Within LDA, AgCd2GaSe4 (space group I-42m) is found to have an average electron effective mass of 0.05 m0. Within HSE06, tetragonal Y$_2$RuNi (space group P4/mmm, tetragonal) is found to have an enthalpy of formation of -0.46 eV atom⁻¹. Cu2HgSiSe2Te2 (space group C2) was studied in PBEsol, where its enthalpy of formation equals -0.17 eV atom⁻¹. tetragonal ZrIr$_2$Ni (space group P4/mmm, tetragonal) was studied in PBEsol, where its minimum optical phonon frequency ω$_{min}$ at the Γ point (imaginary modes negative) equals 138.7 1/cm, its phonon-limited basal-plane resistivity at 300 K equals 11.15 μΩ-cm, its 300 K lattice-scattering resistivity along c equals 14.62 μΩ-cm, its EPC constant λ equals 0.298 and its electronic mean free path at T = 300 K equals 8.789 nm. monoclinic HfSe$_3$ (space group P2$_1$/m, monoclinic) (biaxially strained by -1.5% in the (001) plane) was studied in r2SCAN+D3(BJ), where its maximum first-shell bond length around hafnium equals 2.840 angstrom and its strain perpendicular to the (001) plane equals 0.739 %. Within r2SCAN+SOC, rhombohedral In$_3$Ga$_2$N$_4$As (space group R3m, rhombohedral) (+0.75% axial strain in the [0001] direction) is found to have a mean density of states in a window of roughly ±0.2 eV centred on E$_F$ of 0.055 states/eV per atom, a strain energy E$_s$ of 0.515 meV/atom and an axial stress under uniaxial loading (tensile positive) of 1.510 GPa. Within WC, orthorhombic TiV$_2$Mo$_9$ (space group Immm, orthorhombic) is found to have an enthalpy of formation of -0.12 eV atom⁻¹. Within HSE06, rhombohedral KLu$_2$NbO$_6$ (space group R3, rhombohedral) is found to have an enthalpy of formation of -3.07 eV atom⁻¹. tetragonal BaBe$_2$Sb$_2$ (space group I4/mmm, tetragonal) was studied in LDA, where its mean density of states in a window of roughly ±0.2 eV centred on E$_F$ equals 0.102 states/eV per atom. Within r2SCAN, orthorhombic YRhIn$_2$ (space group Cmcm, orthorhombic) (biaxially strained by +0.8% in the (100) plane) is found to have a minimum optical phonon frequency ω$_{min}$ at the Γ point (imaginary modes negative) of 80.61 1/cm. Within r2SCAN, Fe4Co2Al3Si3 (space group Imm2) is found to have a volume per atom of 10.6 Å³/atom. Within HSE12s+SOC, hexagonal YNi$_3$Cu$_2$ (space group P6/mmm, hexagonal) (biaxially strained by -0.75% in the (0001) plane) is found to have a computed band gap of 0.00 eV. Within optPBE-vdW, Al2In (space group C2/m) is found to have an enthalpy of formation of 0.15 eV atom⁻¹. Within HISS+SOC, hexagonal Cu$_7$Al (space group P$\bar{6}$m2, hexagonal) (in the unit cell of Zn$_7$Al) is found to have a mean density of states in a window of roughly ±0.2 eV centred on E$_F$ of 0.216 states/eV per atom. Within PBEsol, tetragonal HfSi$_5$Mo$_2$Ru$_4$ (space group I4/mmm, tetragonal) is found to have a volume per atom of 13.4 Å³/atom. Within PBEsol, rhombohedral Pb$_3$SnS$_4$ (space group R$\bar{3}$m, rhombohedral) (at 4 gigapascals) is found to have a volume per atom of 23.7 Å³/atom. tetragonal V$_3$Rh$_2$Pt (space group P4/mmm, tetragonal) was studied in OFR2, where its volume per atom equals 13.5 Å³/atom. tetragonal Ni$_3$Sn (space group I4/mmm, tetragonal) was studied in r2SCAN+rVV10, where its volume per atom equals 12.4 Å³/atom. Experiment gives Ni3Sn (Fm-3m) a volume of 13.37 Å³/atom (diffraction). Within r2SCAN, rhombohedral NiVF$_6$ (space group R$\bar{3}$, rhombohedral) (remark: not the ground state) is found to have a maximum site-projected spin moment of 1.737 Bohr magnetons. tetragonal CuAl (space group P4/mmm, tetragonal) was studied in HSE06, where its computed band gap equals 0.00 eV. As measured, CuAl (C2/m) has a band gap of 0 eV (metallic, no gap). Si4CGe3 (space group P-4m2) was studied in rev-vdW-DF2 (remark: without LO-TO splitting), where its maximum zone-center phonon frequency (no LO-TO splitting) equals 577 1/cm. La3Sn (space group Pm-3m) was studied in LDA, where its enthalpy of formation equals -0.51 eV atom⁻¹. Within PBEsol, tetragonal BaPbGa$_2$Al$_2$Se$_8$ (space group P422, tetragonal) is found to have an enthalpy of formation of -0.92 eV atom⁻¹. D022 VPt3 (space group I4/mmm) (+3% biaxial strain in the (100) plane) was studied in HSE06, where its volume per atom equals 15.0 Å³/atom. Experiment gives unstrained VPt3 (I4/mmm) a volume of 14.58 Å³/atom (diffraction).